AgGd2Os (Fm-3m, cubic) | r²SCAN | elastic shear modulus 34 GPa | E-modulus 91 GPa
ZnZr2 (I4/mmm, tetragonal) | r²SCAN+rVV10 | elastic shear modulus 44 GPa | E-modulus 116 GPa
CuO4Sr (P-1, triclinic) | r²SCAN+U+rVV10 | elastic shear modulus 25 GPa | E-modulus 67 GPa
Rb2In4O7 (P-31m) | r²SCAN | elastic shear modulus 42 GPa | E-modulus 111 GPa
SbSn5Te4 (R-3m, rhombohedral) | r²SCAN+rVV10 | elastic shear modulus 25 GPa | E-modulus 64 GPa
Si3Y4 (I-43d, cubic) | r²SCAN | elastic shear modulus 47 GPa | E-modulus 117 GPa
AuV5 (P-3c1, trigonal) | r²SCAN | elastic shear modulus 91 GPa | E-modulus 230 GPa
hexagonal yttrium indium oxide (P6_3cm, hexagonal) | r²SCAN | elastic shear modulus 64 GPa | E-modulus 170 GPa
LiRh (Pm-3m) | r²SCAN | elastic shear modulus 24 GPa | E-modulus 68 GPa
MnGa7Ta8F48 (P1) | r²SCAN | elastic shear modulus 6 GPa | E-modulus 14 GPa
NaZn(SO4)F (C2/c) | r²SCAN+U | elastic shear modulus 30 GPa | E-modulus 80 GPa
CoNi15O48Sr16 (Cm, monoclinic) | r²SCAN+U | elastic shear modulus 51 GPa | E-modulus 129 GPa
Cu7Ni5 (P-3m1, trigonal) | r²SCAN | elastic shear modulus 74 GPa | E-modulus 196 GPa
Mg2GeO4 (Fd-3m) | r²SCAN+U | elastic shear modulus 109 GPa | E-modulus 272 GPa [experimental value: shear modulus 110 GPa (spinel, single crystal, 298 K)]
Ge2ScZn2 (Cmcm, orthorhombic) | r²SCAN | elastic shear modulus 59 GPa | E-modulus 146 GPa
CuLaSn (P6_3/mmc, hexagonal) | LDA | elastic shear modulus 45 GPa | E-modulus 115 GPa
CuNb5 (P4/mmm, tetragonal) | GGA-PBEsol | elastic shear modulus 43 GPa | E-modulus 119 GPa
tetragonal SrTiO3 (I4/mcm) | r²SCAN | elastic shear modulus 113 GPa | E-modulus 282 GPa [experimental value: SrTiO3 (Pm-3m): Young's modulus 285 GPa; SrTiO3 (perovskite, Pm-3m): shear modulus 117 GPa (isotropic aggregate)]
Mg4VO5 (R-3m) | r²SCAN+rVV10 | elastic shear modulus 132 GPa | E-modulus 316 GPa
FeMn2Pb3 (Cmmm, orthorhombic) | r²SCAN | elastic shear modulus 31 GPa | E-modulus 78 GPa
Ca2Pt9Ge3 (C2/c) | r²SCAN | elastic shear modulus 44 GPa | E-modulus 122 GPa
kutnahorite (C2CaMnO6) | r²SCAN | elastic shear modulus 39 GPa | E-modulus 102 GPa
AlSi3W2 (P4mm, tetragonal) | r²SCAN | elastic shear modulus 159 GPa | E-modulus 384 GPa
ordered ZnSn0.5Si0.5N2 (Pmn2_1, orthorhombic) | r²SCAN | elastic shear modulus 93 GPa | E-modulus 237 GPa